DFT results

Ti2MoZn (Fm-3m) by DFT-PBEsol => bulk modulus 159 GPa
Au2In3 (P-3m1) by MACE-MPA-0 (machine-learned potential) => bulk modulus 45 GPa
RbAgH2Cl4 (I222) by DFT-PBEsol => bulk modulus 13 GPa
BaScMg (Imma) by PET-MAD-S 1.6 (machine-learned potential) => bulk modulus 22 GPa
CaMgGe (P4/nmm) by PET-MAD-S 1.6 (machine-learned potential) => bulk modulus 48 GPa
SrZn2CdGa (I4mm) by PET-MAD-S 1.6 (machine-learned potential) => bulk modulus 52 GPa
RuAl (R-3m) by DFT-r2SCAN => bulk modulus 223 GPa [expt.: RuAl (Pm-3m): bulk modulus = 208 GPa (polycrystal, experimental column of Table 8)]
Ga3AlSb2PN (Pm) by DFT-HSE06 => bulk modulus 76 GPa
GaAl3AsBi3 (P3m1) by DFT-PBEsol => bulk modulus 47 GPa
CsLiMgS2 (C2/m) by MACE-MPA-0 (machine-learned potential) => bulk modulus 23 GPa
GdZn2Al2 (I4/mmm) by DFT-r2SCAN => bulk modulus 88 GPa
V4RhAu3 (I4/mmm) by DFT-PBEsol => bulk modulus 221 GPa